Computed values

Within PBE+D3, germanium(IV) oxide in I4₁/amd is found to have a volume per atom of 10.9 Å3/atom. As measured, GeO2 (P42/mnm) has a volume of 9.20 Å³/atom (diffraction).
Within HSE, Si_Al (site 3 of 3) in Al₃GaO₆ in R3 (Si doping level: 16.7%) is found to have a computed max. energy gap near EF of 4.431 eV and a computed energy gap between occupied and unoccupied states of 0.179 eV. In the lab, Al3GaO6 (alloy, R-3c) shows a band gap of 7.88 eV (film, XPS energy-loss onset).